Simulation summary

[r²SCAN+rVV10] trigonal In2ZrF6 (space group #164) (remark: doubtful): hole effective mass (harmonic mean over directions) = 2.980 mₑ
[r2SCAN] bixbyite indium oxide, ε_biax = +3% in the (111) plane: volume = 14 A^3/atom [experiment: unstrained In2O3 (Ia-3): volume 12.94 Å³/atom (diffraction)]